Simulation summary

- beta-Sn-type indium monoantimonide, tin dopant on an antimony site, under -0.8% of biaxial strain in the (001) plane, 25% Sn: PBEsol lattice constant a 5.763 Å, c 3.196 Å, average distance from the impurity site to the 6 nearest atoms 3.060 Å, volume change per atom 0.574 %
- ordered Cd0.5Zn0.5O (space group P3m1, No. 156), aluminum dopant on a zinc site (site 2 of 3), 1 in 9: PBE lattice constant a 3.408 Å, c 17.25 Å, average distance from the impurity site to the 4 nearest atoms 1.837 Å, volume change per atom -0.518 %
- orthorhombic lanthanum scandium oxide: PBEsol lattice constant a 5.764 Å, lattice constant b 8.039 Å, c 5.639 Å, density 5.894 g/cc, mean nearest-neighbour distance 2.144 Å, smallest interatomic separation 2.085 Å [measured: a = 5.794, b = 8.095, c = 5.678 Å (295 K, on the paper's own axes), density 5.786 g/cm³ (perovskite, from unit-cell volume)]
- InGaNAs (space group R3m), Hg substituting for In, 1 in 7: PBE lattice constant a 3.794 Å, c 18.94 Å, average distance from the impurity site to the 3 nearest atoms 2.455 Å, volume change per atom 0.216 %
- ordered Zr0.5Ti0.5Si2 (space group F222, No. 22): PBEsol lattice constant a 4.919 Å, lattice constant b 8.413 Å, c 8.746 Å, density 4.614 g/cc, mean nearest-neighbour distance 2.590 Å, average distance d_avg from Ti to the 10 nearest atoms 2.741 Å
- chromic chloride, 2D sheet: PBE lattice constant a 6.050 Å, mean nearest-neighbour distance 2.357 Å, separation of the outermost nuclei along the surface normal 2.673 Å, average distance d_avg from Cl to the 2 nearest atoms 2.357 Å
- In3Ga2AlN6 (space group Cm, No. 8), sulfur dopant on a nitrogen site (next to 3 Ga and 1 In), 1 in 18: PBE lattice constant a 12.56 Å, lattice constant b 3.410 Å, c 8.181 Å, average distance from the impurity site to the 4 nearest atoms 2.372 Å, volume change per atom 3.735 %
- WRu2IrO8 (space group Cmmm, No. 65): PBEsol lattice constant a 6.431 Å, lattice constant b 6.557 Å, c 6.095 Å
- In8O11N (space group P1, No. 1), far pair: r2SCAN lattice constant a 7.904 Å, lattice constant b 7.914 Å, c 7.975 Å, shortest N···N pair distance d_min 4.292 Å
- Co3Sn2S2 (space group R-3m, No. 166), selenium dopant on a sulfur site, 1 in 8: PBE lattice constant a 5.393 Å, c 13.25 Å, average distance from the impurity site to the 3 nearest atoms 2.290 Å, volume change per atom 0.855 %
- BaO10 (space group P4/mcc, No. 124): PBE+D3(BJ) lattice constant a 5.805 Å, c 9.320 Å, density 3.144 g/cc, mean nearest-neighbour distance 1.409 Å, average distance d_avg from Ba to the 8 nearest atoms 2.788 Å
- Zr3Ta2C5 (space group R-3m), N substituting for C (site 3 of 3), 20% N: r2SCAN lattice constant a 3.236 Å, c 39.73 Å, average distance from the impurity site to the 6 nearest atoms 2.322 Å, volume change per atom -1.486 %